First-principles data

Task: estimate the r²SCAN result for monoclinic Cs4ZnSnBi2Te2 (C2).
Answer: κ_L along the highest-κ direction at room temperature (r2SCAN, BTE) 0.47 W/mK

Q: What does r²SCAN give for monoclinic Au3ScO6 (C2/m) (temperature: 300)?
A: The κ_L along the highest-κ direction at room temperature (r2SCAN, BTE) is 10.61 W/mK, the κ_L (avg., isotopically pure, 300 K, r2SCAN-BTE) is 7.22 W/mK, the relative weight of four-phonon processes in the scattering of heat-conducting phonons at room temperature (r2SCAN Boltzmann transport) is 19.1 %, the thermal-conductivity-weighted median phonon mean free path at room temperature from r2SCAN BTE calculations is 24.7 nm, the phononic thermal conductivity κ_ph parallel to the crystallographic a axis at room temperature from the BTE at the r2SCAN level is 7.97 W/mK and the r2SCAN lattice thermal conductivity κ_L in the b direction at room temperature from the phonon Boltzmann equation is 7.74 W/mK.

Q: What does r²SCAN give for rhombohedral ZnAlAsS (R3m)?
A: The κ_L along the highest-κ direction at room temperature (r2SCAN, BTE) is 17.56 W/mK.

Task: estimate the r²SCAN result for monoclinic KSi2As3 (C2/c) (temperature: 300).
Answer: κ_L along the highest-κ direction at room temperature (r2SCAN, BTE) 1.73 W/mK, κ_L (avg., isotopically pure, 300 K, r2SCAN-BTE) 1.32 W/mK, relative weight of four-phonon processes in the scattering of heat-conducting phonons at room temperature (r2SCAN Boltzmann transport) 21.4 %, thermal-conductivity-weighted median phonon mean free path at room temperature from r2SCAN BTE calculations 8.8 nm, phononic thermal conductivity κ_ph parallel to the crystallographic a axis at room temperature from the BTE at the r2SCAN level 1.73 W/mK and r2SCAN lattice thermal conductivity κ_L in the b direction at room temperature from the phonon Boltzmann equation 1.72 W/mK

Q: What does r²SCAN give for CaGeSeO6 (P-6c2) (temperature: 300)?
A: The κ_L along the highest-κ direction at room temperature (r2SCAN, BTE) is 18.87 W/mK, the κ_L (avg., isotopically pure, 300 K, r2SCAN-BTE) is 15.46 W/mK, the relative weight of four-phonon processes in the scattering of heat-conducting phonons at room temperature (r2SCAN Boltzmann transport) is 4.5 %, the thermal-conductivity-weighted median phonon mean free path at room temperature from r2SCAN BTE calculations is 50.7 nm, the phononic thermal conductivity κ_ph parallel to the crystallographic a axis at room temperature from the BTE at the r2SCAN level is 18.87 W/mK and the r2SCAN lattice thermal conductivity κ_L in the b direction at room temperature from the phonon Boltzmann equation is 18.87 W/mK.

Task: estimate the r2SCAN+rVV10 result for trigonal Al8C5S2 (P-3m1) (temperature: 300).
Answer: κ_L along the highest-κ direction at room temperature (r2SCAN, BTE) 31.93 W/mK, κ_L (avg., isotopically pure, 300 K, r2SCAN-BTE) 22.36 W/mK, relative weight of four-phonon processes in the scattering of heat-conducting phonons at room temperature (r2SCAN Boltzmann transport) 3.7 %, thermal-conductivity-weighted median phonon mean free path at room temperature from r2SCAN BTE calculations 71.6 nm, phononic thermal conductivity κ_ph parallel to the crystallographic a axis at room temperature from the BTE at the r2SCAN level 31.93 W/mK and r2SCAN lattice thermal conductivity κ_L in the b direction at room temperature from the phonon Boltzmann equation 31.93 W/mK

Q: What does r²SCAN give for tetragonal Ir2HgZnIn4 (P42/m) (temperature: 300)?
A: The κ_L along the highest-κ direction at room temperature (r2SCAN, BTE) is 2.16 W/mK, the κ_L (avg., isotopically pure, 300 K, r2SCAN-BTE) is 2.09 W/mK, the relative weight of four-phonon processes in the scattering of heat-conducting phonons at room temperature (r2SCAN Boltzmann transport) is 8.2 %, the thermal-conductivity-weighted median phonon mean free path at room temperature from r2SCAN BTE calculations is 39.9 nm, the phononic thermal conductivity κ_ph parallel to the crystallographic a axis at room temperature from the BTE at the r2SCAN level is 2.16 W/mK and the r2SCAN lattice thermal conductivity κ_L in the b direction at room temperature from the phonon Boltzmann equation is 2.16 W/mK.

Q: What does r²SCAN give for ZnAlP2N5 (Cm) (temperature: 300, grain: 20)?
A: The κ_L along the highest-κ direction at room temperature (r2SCAN, BTE) is 62.87 W/mK, the κ_L (avg., isotopically pure, 300 K, r2SCAN-BTE) is 46.09 W/mK, the relative weight of four-phonon processes in the scattering of heat-conducting phonons at room temperature (r2SCAN Boltzmann transport) is 3.1 %, the thermal-conductivity-weighted median phonon mean free path at room temperature from r2SCAN BTE calculations is 185.0 nm, the phononic thermal conductivity κ_ph parallel to the crystallographic a axis at room temperature from the BTE at the r2SCAN level is 34.60 W/mK and the r2SCAN lattice thermal conductivity κ_L in the b direction at room temperature from the phonon Boltzmann equation is 62.87 W/mK.

Task: estimate the r2SCAN+rVV10 result for orthorhombic HgZnTe2 (Pna21).
Answer: κ_L along the highest-κ direction at room temperature (r2SCAN, BTE) 0.98 W/mK

Task: estimate the r²SCAN result for thortveitite (Sc2Si2O7) (C2/m) (temperature: 300).
Answer: κ_L along the highest-κ direction at room temperature (r2SCAN, BTE) 10.95 W/mK, κ_L (avg., isotopically pure, 300 K, r2SCAN-BTE) 10.01 W/mK, relative weight of four-phonon processes in the scattering of heat-conducting phonons at room temperature (r2SCAN Boltzmann transport) 14.2 %, thermal-conductivity-weighted median phonon mean free path at room temperature from r2SCAN BTE calculations 45.1 nm, phononic thermal conductivity κ_ph parallel to the crystallographic a axis at room temperature from the BTE at the r2SCAN level 10.01 W/mK and r2SCAN lattice thermal conductivity κ_L in the b direction at room temperature from the phonon Boltzmann equation 9.12 W/mK
Measurements on it find a thermal conductivity of 9.3 W/(m K) (polycrystal, 295 K, steady-state thermoreflectance).

Task: estimate the r²SCAN result for SnGe3O8 (Immm).
Answer: κ_L along the highest-κ direction at room temperature (r2SCAN, BTE) 29.41 W/mK

Q: What does r2SCAN+rVV10 give for tetragonal CsAsTe (P-421c) (temperature: 300)?
A: The κ_L along the highest-κ direction at room temperature (r2SCAN, BTE) is 0.25 W/mK, the κ_L (avg., isotopically pure, 300 K, r2SCAN-BTE) is 0.22 W/mK, the relative weight of four-phonon processes in the scattering of heat-conducting phonons at room temperature (r2SCAN Boltzmann transport) is 16.1 %, the thermal-conductivity-weighted median phonon mean free path at room temperature from r2SCAN BTE calculations is 7.0 nm, the phononic thermal conductivity κ_ph parallel to the crystallographic a axis at room temperature from the BTE at the r2SCAN level is 0.25 W/mK and the r2SCAN lattice thermal conductivity κ_L in the b direction at room temperature from the phonon Boltzmann equation is 0.25 W/mK.

Task: estimate the r²SCAN result for Bi2MgO6 (P42/mnm) (temperature: 300, grain: 50).
Answer: κ_L along the highest-κ direction at room temperature (r2SCAN, BTE) 13.46 W/mK, κ_L (avg., isotopically pure, 300 K, r2SCAN-BTE) 13.45 W/mK, relative weight of four-phonon processes in the scattering of heat-conducting phonons at room temperature (r2SCAN Boltzmann transport) 5.6 %, thermal-conductivity-weighted median phonon mean free path at room temperature from r2SCAN BTE calculations 75.8 nm, phononic thermal conductivity κ_ph parallel to the crystallographic a axis at room temperature from the BTE at the r2SCAN level 13.38 W/mK and r2SCAN lattice thermal conductivity κ_L in the b direction at room temperature from the phonon Boltzmann equation 13.38 W/mK

Q: What does r²SCAN give for half-Heusler TaFeSb (temperature: 300)?
A: The κ_L along the highest-κ direction at room temperature (r2SCAN, BTE) is 31.01 W/mK, the κ_L (avg., isotopically pure, 300 K, r2SCAN-BTE) is 31.29 W/mK, the relative weight of four-phonon processes in the scattering of heat-conducting phonons at room temperature (r2SCAN Boltzmann transport) is 3.2 %, the thermal-conductivity-weighted median phonon mean free path at room temperature from r2SCAN BTE calculations is 64.8 nm, the phononic thermal conductivity κ_ph parallel to the crystallographic a axis at room temperature from the BTE at the r2SCAN level is 31.01 W/mK and the r2SCAN lattice thermal conductivity κ_L in the b direction at room temperature from the phonon Boltzmann equation is 31.01 W/mK.
Measurements on it find a thermal conductivity of 8.8 W/(m K) (polycrystal, 295 K, laser flash).

Task: estimate the r2SCAN+rVV10 result for Bi3ScS6 (R-3).
Answer: κ_L along the highest-κ direction at room temperature (r2SCAN, BTE) 1.42 W/mK

Q: What does r²SCAN give for In4S3 (C2/m) (temperature: 300)?
A: The κ_L along the highest-κ direction at room temperature (r2SCAN, BTE) is 0.90 W/mK, the κ_L (avg., isotopically pure, 300 K, r2SCAN-BTE) is 0.56 W/mK, the relative weight of four-phonon processes in the scattering of heat-conducting phonons at room temperature (r2SCAN Boltzmann transport) is 23.0 %, the thermal-conductivity-weighted median phonon mean free path at room temperature from r2SCAN BTE calculations is 3.5 nm, the phononic thermal conductivity κ_ph parallel to the crystallographic a axis at room temperature from the BTE at the r2SCAN level is 0.39 W/mK and the r2SCAN lattice thermal conductivity κ_L in the b direction at room temperature from the phonon Boltzmann equation is 0.90 W/mK.

Task: estimate the r²SCAN result for Sn17Ge6 (I-43m) (temperature: 300).
Answer: κ_L along the highest-κ direction at room temperature (r2SCAN, BTE) 7.48 W/mK, κ_L (avg., isotopically pure, 300 K, r2SCAN-BTE) 8.25 W/mK, relative weight of four-phonon processes in the scattering of heat-conducting phonons at room temperature (r2SCAN Boltzmann transport) 11.8 %, thermal-conductivity-weighted median phonon mean free path at room temperature from r2SCAN BTE calculations 473.6 nm, phononic thermal conductivity κ_ph parallel to the crystallographic a axis at room temperature from the BTE at the r2SCAN level 7.48 W/mK and r2SCAN lattice thermal conductivity κ_L in the b direction at room temperature from the phonon Boltzmann equation 7.48 W/mK

Task: estimate the r²SCAN result for TiTaRu4GaGe (P4/mmm) (temperature: 300) (remark: without scattering by electrons).
Answer: κ_L along the highest-κ direction at room temperature (r2SCAN, BTE) 18.13 W/mK, κ_L (avg., isotopically pure, 300 K, r2SCAN-BTE) 21.14 W/mK, phononic thermal conductivity κ_ph parallel to the crystallographic a axis at room temperature from the BTE at the r2SCAN level 18.13 W/mK, r2SCAN lattice thermal conductivity κ_L in the b direction at room temperature from the phonon Boltzmann equation 18.13 W/mK and κ_L along c at room temperature (r2SCAN-BTE) 16.14 W/mK

Q: What does r²SCAN give for tetragonal ZnGe3Si4As2 (I-4m2) (temperature: 300)?
A: The κ_L along the highest-κ direction at room temperature (r2SCAN, BTE) is 41.02 W/mK, the κ_L (avg., isotopically pure, 300 K, r2SCAN-BTE) is 38.49 W/mK, the relative weight of four-phonon processes in the scattering of heat-conducting phonons at room temperature (r2SCAN Boltzmann transport) is 11.1 %, the thermal-conductivity-weighted median phonon mean free path at room temperature from r2SCAN BTE calculations is 228.6 nm, the phononic thermal conductivity κ_ph parallel to the crystallographic a axis at room temperature from the BTE at the r2SCAN level is 41.02 W/mK and the r2SCAN lattice thermal conductivity κ_L in the b direction at room temperature from the phonon Boltzmann equation is 41.02 W/mK.

Q: What does r²SCAN give for tetragonal YOF (P4/nmm)?
A: The κ_L along the highest-κ direction at room temperature (r2SCAN, BTE) is 6.80 W/mK.

Task: estimate the r²SCAN result for Si3BAs5 (C2/m) (temperature: 300).
Answer: κ_L along the highest-κ direction at room temperature (r2SCAN, BTE) 42.81 W/mK, κ_L (avg., isotopically pure, 300 K, r2SCAN-BTE) 19.76 W/mK, relative weight of four-phonon processes in the scattering of heat-conducting phonons at room temperature (r2SCAN Boltzmann transport) 8.0 %, thermal-conductivity-weighted median phonon mean free path at room temperature from r2SCAN BTE calculations 107.6 nm, phononic thermal conductivity κ_ph parallel to the crystallographic a axis at room temperature from the BTE at the r2SCAN level 6.04 W/mK and r2SCAN lattice thermal conductivity κ_L in the b direction at room temperature from the phonon Boltzmann equation 42.81 W/mK

Task: estimate the r²SCAN result for rock-salt MgS (temperature: 300).
Answer: κ_L along the highest-κ direction at room temperature (r2SCAN, BTE) 17.01 W/mK, κ_L (avg., isotopically pure, 300 K, r2SCAN-BTE) 17.92 W/mK, relative weight of four-phonon processes in the scattering of heat-conducting phonons at room temperature (r2SCAN Boltzmann transport) 21.0 %, thermal-conductivity-weighted median phonon mean free path at room temperature from r2SCAN BTE calculations 18.0 nm, phononic thermal conductivity κ_ph parallel to the crystallographic a axis at room temperature from the BTE at the r2SCAN level 17.01 W/mK and r2SCAN lattice thermal conductivity κ_L in the b direction at room temperature from the phonon Boltzmann equation 17.01 W/mK

Task: estimate the r²SCAN result for Th2CdP2O2 (P-4m2) (temperature: 300).
Answer: κ_L along the highest-κ direction at room temperature (r2SCAN, BTE) 8.83 W/mK, κ_L (avg., isotopically pure, 300 K, r2SCAN-BTE) 7.33 W/mK, relative weight of four-phonon processes in the scattering of heat-conducting phonons at room temperature (r2SCAN Boltzmann transport) 4.6 %, thermal-conductivity-weighted median phonon mean free path at room temperature from r2SCAN BTE calculations 54.4 nm, phononic thermal conductivity κ_ph parallel to the crystallographic a axis at room temperature from the BTE at the r2SCAN level 8.83 W/mK and r2SCAN lattice thermal conductivity κ_L in the b direction at room temperature from the phonon Boltzmann equation 8.83 W/mK

Task: estimate the r²SCAN result for TiAuTl (F-43m) (temperature: 300).
Answer: κ_L along the highest-κ direction at room temperature (r2SCAN, BTE) 8.29 W/mK, κ_L (avg., isotopically pure, 300 K, r2SCAN-BTE) 8.36 W/mK, relative weight of four-phonon processes in the scattering of heat-conducting phonons at room temperature (r2SCAN Boltzmann transport) 17.0 %, thermal-conductivity-weighted median phonon mean free path at room temperature from r2SCAN BTE calculations 259.1 nm, phononic thermal conductivity κ_ph parallel to the crystallographic a axis at room temperature from the BTE at the r2SCAN level 8.29 W/mK and r2SCAN lattice thermal conductivity κ_L in the b direction at room temperature from the phonon Boltzmann equation 8.29 W/mK